Simulation summary

orthorhombic BaCaBeSb2 (Cmc21) by r2SCAN -> d_max from Sb to its first coordination shell 2.700 Å
orthorhombic Zn3Cd2In2S8 (F222), under biaxial strain of -2.4% in the (001) plane by r2SCAN -> lowest q = 0 optical phonon frequency ν_opt (minus sign if imaginary) 39.39 cm⁻¹
hexagonal ScNb3 (P63/mmc) by PBEsol -> average volume per atom 19 Å^3/atom
rhombohedral ZrMo4VN6 (R3), cell parameters taken from ZrNb4VN6 by r2SCAN+SOC -> computed band gap 0.0 eV
tetragonal Al5P2AsBi2 (I-4m2) by HISS -> computed minimum vertical band gap 1.191 eV, harmonic mean of the directional hole effective masses 0.355 m0, Voigt–Reuss–Hill shear modulus 40.76 GPa, Hill-averaged Young's modulus 102.7 GPa, C11 136.1 GPa, C12 27.60 GPa
orthorhombic ordered RhCd0.5Hg1.5 (Cmmm) by PBEsol -> average volume per atom 17 Å^3/atom
rhombohedral ordered Hg0.5Zn0.5O (R3m) by r2SCAN0 -> computed band gap 0.9 eV
tetragonal CaCuAsN (P4/nmm) by HSE06 -> C33 219.8 GPa, C44 54.08 GPa, VRH Poisson's ratio 0.281, longitudinal wave speed c_L in a polycrystal 5.507 km s⁻¹, polycrystalline shear wave velocity 3.040 km s⁻¹, Debye temperature from elastic constants 402.2 K
tetragonal TaNi6Sn (P4/mmm), cell parameters taken from TaPt6Sn by r2SCAN -> average DOS within approximately ±0.2 eV of the Fermi level 0.708 states/eV per atom
LiCu2Si (Fm-3m), at 20 GPa by PBEsol -> average volume per atom 10 Å^3/atom [experiment: LiCu2Si (Fm-3m) at ambient pressure: volume = 12.04 Å³/atom (diffraction)]
rhombohedral MgAl2GeO6 (R3), cell parameters taken from MgAl2SnO6 by PBEsol -> lowest q = 0 optical phonon frequency ν_opt (minus sign if imaginary) 211.7 cm⁻¹, ε_∞ (isotropic average) 3.663, mean long-wavelength refractive index 1.914, birefringence Δn (n_e − n_o) -0.038
hexagonal MgLaCu2 (P63/mmc) by r2SCAN -> average volume per atom 21 Å^3/atom
tetragonal ordered Ga0.2Al0.8N (I4/m) by HLE17 (remark: doubtful) -> harmonic mean of the directional hole effective masses 0.615 m0
hexagonal AgRhO2 (P63/mmc) by r2SCAN -> density 7.886 g/cm³, ⟨d_NN⟩ 2.059 Å, lattice parameter a 3.079 Å, average Ag-site bond length (2 nearest neighbors) 2.101 Å
tetragonal SrB2C2 (I4/mcm) by PBEsol+D3(BJ) -> formation energy from the elements -0.3 eV atom⁻¹
orthorhombic Ba2Zn4Bi3P (C222), ε_biax = +3% in the (001) plane, all other strains zero by HSE06 (remark: doubtful) -> average DOS within approximately ±0.2 eV of the Fermi level 0.222 states/eV per atom, E(ε) − E(0) 15.36 meV atom⁻¹